zinc-blende GaN (space group F-43m) was studied in PBE0@PBE, where its calculated E$_{gap}$ equals 3.4 eV. Measurements on it find a band gap of 3.3 eV (zincblende, 0 K, direct).
K$_{2}$SiF$_{6}$ (space group Fm-3m, cubic) ((111) biaxial strain, ε = +1%) was studied in WC, where its calculated E$_{gap}$ equals 8.1 eV. In the lab, unstrained K2SiF6 (Fm-3m) shows an optical gap of 9.6 eV (powder, 7.3 K, exciton peak in synchrotron VUV luminescence excitation spectrum).
Within rSCAN, Au$_{2}$SrSnO$_{4}$ (space group P-3m1, trigonal) is found to have a calculated E$_{gap}$ of 0.0 eV.
Within hybrid DFT (HSE06), ordered BaAl$_{2}$As$_{0.5}$P$_{1.5}$ (space group P2$_{1}$, monoclinic) (-1% [100] uniaxial strain) (remark: doubtful: the k-points may have missed a band edge, or a crossing of bands) is found to have a calculated E$_{gap}$ of 1.6 eV.
TiCoIrAl (space group P4mm) (on the lattice of TiCoNiAl) was studied in LAK, where its calculated E$_{gap}$ equals 0.0 eV.
BiSb3SeTe5 (space group R3m) (-1% biaxial strain in the (0001) plane) was studied in vdW-DF-cx (remark: doubtful: the gap is so narrow that the bands may be crossed or inverted), where its calculated E$_{gap}$ equals 0.1 eV.
Within hybrid DFT (HSE06), BaPbHfZrO$_{6}$ (space group I-4, tetragonal) is found to have a calculated E$_{gap}$ of 4.6 eV.
Within HSE03, Cu$_{4}$SiCO$_{6}$ (space group C2, monoclinic) (under 4 GPa pressure) is found to have a calculated E$_{gap}$ of 2.8 eV.
Pb2BiNbO6 (space group Pmm2) was studied in r2SCAN+rVV10, where its calculated E$_{gap}$ equals 1.6 eV.
mullite-type Bi$_{2}$Al$_{4}$O$_{9}$ ((001) biaxial strain, ε = -1%) was studied in DFT (r2SCAN), where its calculated E$_{gap}$ equals 3.1 eV.
Within DFT (PBEsol), GeHfO3 (space group Pm-3m) is found to have a calculated E$_{gap}$ of 1.4 eV.
A free-standing 2D crystal of Sb$_{2}$SeTe$_{2}$ (isotropic in-plane strain of +0.5%) was studied in HSE06@PBE (remark: doubtful: the step to a band edge, which was taken from another method's bands, may not hold here), where its calculated E$_{gap}$ equals 1.2 eV.
Ga2O3 (space group R3m) (on the lattice of Al2O3) was studied in HSEsol, where its calculated E$_{gap}$ equals 4.9 eV. Experimentally, unstrained Ga2O3 (β) has a band gap of 4.6 eV (bulk sample, REELS).
Within RPBE, CdIn$_{2}$Te$_{4}$ (space group C2, monoclinic) is found to have a calculated E$_{gap}$ of 1.0 eV. Experimentally, CdIn2Te4 (I-4) has a band gap of 1.15 eV (293 K, indirect, unpolarized, optical absorption).
anti-CdCl2-type Cs$_{2}$O ((0001) biaxial strain, ε = -1%) was studied in DFT (LDA), where its calculated E$_{gap}$ equals 0.9 eV. In the lab, Cs2O (R-3m) shows a band gap of 2.1 eV (n-type, approximate).
TaNbWC3 (space group P3m1) (-1.5% biaxial strain in the (0001) plane, other dimensions held) was studied in DFT (PBE), where its calculated E$_{gap}$ equals 0.0 eV.
Within DFT (PBE), WPb2 (space group P6222) (-2% biaxial strain in the (0001) plane) is found to have a calculated E$_{gap}$ of 0.0 eV.
Within DFT (r2SCAN), a free-standing 2D crystal of GaSe (isotropic in-plane strain of +2.25%) is found to have a calculated E$_{gap}$ of 1.9 eV.
CsTlAs$_{2}$F$_{12}$ (space group P-1, triclinic) ((001) biaxial strain, ε = -3.6%) was studied in HSE06@PBE, where its calculated E$_{gap}$ equals 6.0 eV.
ordered In$_{0.5}$Ga$_{0.25}$Al$_{0.25}$P (space group P-4m2, tetragonal) was studied in SCAN, where its calculated E$_{gap}$ equals 1.7 eV. Measurements on In0.5Ga0.25Al0.25P (alloy, F-43m) find a band gap of 2.25 eV (disordered alloy, at direct-indirect crossover composition).
Rb2N2O3Se2S (space group Pm) was studied in DFT (r2SCAN), where its calculated E$_{gap}$ equals 1.3 eV.
Within PBE+D3(BJ), Cd2ZnTe3 (space group I-4m2) (-3% uniaxial strain along [001]) is found to have a calculated E$_{gap}$ of 0.9 eV.
Within HSEsol, Y$_{2}$InN$_{3}$ (space group P-3m1, trigonal) is found to have a calculated E$_{gap}$ of 2.3 eV.
alpha-alane (AlH$_{3}$) was studied in r2SCANh, where its calculated E$_{gap}$ equals 3.4 eV. Experimentally, it has an optical gap of 3.72 eV (powder, UV-vis diffuse reflectance absorption edge).